First-principles data

tetragonal N₃Ti₂W₂ (space group I4/mmm); r²SCAN; formation energy per atom -1.09 eV per atom
Cs4Pr6OsI13 (space group C2/m), (11-2) surface; r2SCAN+rVV10; surface energy 0.25 J/m^2
tetragonal molybdenum monoboride; r²SCAN; atomic volume 10.3 Å3/atom [experiment: volume 10.23 Å³/atom (diffraction)]
tetragonal Ag₅In₄ScSe₁₀ (space group I4̄2d); r2SCAN+rVV10; net magnetization 0.00 Bohr magnetons per atom
triclinic Ag₁₀Al₅F₂₈Ga (space group P1̄); HSE; calculated band gap 3.73 eV
monoclinic Al₃₅AsBeC₂₆ (space group Cm); r²SCAN; formation energy per atom -0.21 eV per atom
cubic SnTe₂₇Zn₂₆ (space group F4̄3m), nonmagnetic calculation; r2SCAN+rVV10; calculated band gap 0.57 eV
(010) monoclinic Ag₂S₃Si surface (space group Cc); r2SCAN+rVV10; surface energy 0.62 J/m^2
hexagonal CTc₃ (space group P6̄m2), slab: large; r²SCAN (remark: −1.84 eV on another face); r²SCAN adsorption energy of N -2.08 eV
monoclinic Ba₅Sb₄Te₃ (space group C2/m); r2SCAN+rVV10; modulus of rigidity (G) 15 GPa; elastic modulus 40 GPa
monoclinic ClLa₁₅MoO₁₆S₈Se₃ (space group Pm); HSE; calculated band gap 1.68 eV
CuSbAs2 (space group I-42d), (112) surface; r2SCAN+rVV10; surface energy 0.56 J/m^2
orthorhombic Cu₃O₁₂PdSi₄ (space group Pmma); r2SCAN+U+rVV10; net magnetization 0.00 Bohr magnetons per atom
hexagonal Gd₃LuMgO₁₃Si₃ (space group P6₃); r2SCAN+U ΔSCF, scaled to measurement; Ce³⁺ 4f→5d_1 excitation energy 3.68 eV; 5d-to-4f radiative transition energy of trivalent cerium 3.30 eV
orthorhombic CoGa₂Sc₅ (space group Pbam); r²SCAN (remark: the magnetic order is undecided); maximum local magnetic moment 1.34 μB; μ_0M 0.00 T; magnitude of the spin polarisation of the Fermi-level density of states 0.00 %; E(lowest non-FM order) − E(FM) -3 meV per magnetic atom
Co2HfGe (space group Fm-3m), (111) surface; r²SCAN; work function 4.79 eV